Benchmark for C4H15N5O5S (P-1)

### Volume
| source | value | notes |
|---|---|---|
| experiment | 8.98 Å³/atom | 293 K, diffraction |
| r²SCAN+rVV10 | 8.34 Å³/atom | calculated |